First-principles data

Formula  Space group  Case  measured  Theory  Remark  Result
Heusler Fe2MnSi  -  -  saturation moment per atom = 0.65 μB (magnetization)  vdW-DF3-opt2  in its own antiferromagnetic order  net magnetic moment μ 0.00 Bohr magnetons per atom
Sr2Co2O5  Ima2  -  -  r²SCAN+rVV10  -  bulk modulus K 114 GPa
corundum-type Mg4Ta2O9  -  -  -  PBEsol  -  theoretical Eg 4.28 eV
La2O2Te  I4/mmm  on the r2SCAN structure  -  HSE06 with spin-orbit coupling  -  theoretical minimum direct band gap 2.76 eV